Crystal; Space group; Case; experimental value; Theory; Remark; Result
Pt5InAl4; P4/mmm; on the lattice of Rh5InAl4; -; r2SCAN; -; density of states within about 0.2 eV of the Fermi energy 0.285 states/eV per atom
Ga6PAs5; P3m1; -; -; PET-MAD-S 1.6+D3(BJ) (machine-learned potential); -; "lowest zone-center optical phonon frequency (negative if imaginary) 39.21 cm-1; orientation-averaged phonon thermal conductivity at 300 K 29.85 W m-1 K-1; κ_lat ⊥ c at 300 K 33.49 W m-1 K-1; c-axis phonon thermal conductivity κph at T = 300 K 22.57 W m-1 K-1; mean κ_lat of the monoisotopic crystal at T = 300 K 30.44 W m-1 K-1"
CoSnF6; R-3, no. 148; -; -; PBEsol; without LO-TO splitting; ω_max(Γ) 548 cm-1
La2CuZn; Pmm2, no. 25; -; -; r2SCAN; -; E_form -0.22 eV/atom
Ti2Mn2Ru; R-3m; -; -; MACE-MPA-0 (machine-learned potential); doubtful: it relaxed to a cell whose proportions differ from the given one's by over 8%; lowest zone-center optical phonon frequency (negative if imaginary) 113.8 cm-1
LiRuF6; P312, no. 149; +1% equibiaxial strain in (11-20); -; PBEsol; -; cell volume per atom 12.3 Å³ per atom
Y4Sn3Ge; Cm; -; -; MACE-MPA-0 (machine-learned potential); -; "modulus of rigidity (Hill average) 40.71 GPa; Hill-averaged Young's modulus 101.3 GPa; highest Gamma-point phonon wavenumber of the calculated cell 179.2 cm-1; formation energy referenced to the Cmcm phases of YSn and YGe 21.26 meV per atom; polycrystalline Poisson's ratio ν (Hill average) 0.245; polycrystalline P-wave velocity 4.432 km s⁻¹"
B3 beryllium telluride; -; -0.75% uniaxial strain parallel to [110]; -; GFN1-xTB (tight binding); -; cell volume per atom 21.3 Å³ per atom
zircon-type hafnium silicate; -; -; static permittivity 9.71 (powder, LCR meter at 1 MHz); r2SCAN+D3(BJ); -; static relative permittivity 11.5
Li6InSn; P-6m2, no. 187; -; -; PBEsol; -; E_form -0.29 eV/atom
Zr3Ti3Sn2Si; P-62m; -; -; mBEEF; -; E_form -0.67 eV/atom
HfYB4; Pmmm; -; -; r2SCAN; -; cell volume per atom 10.9 Å³ per atom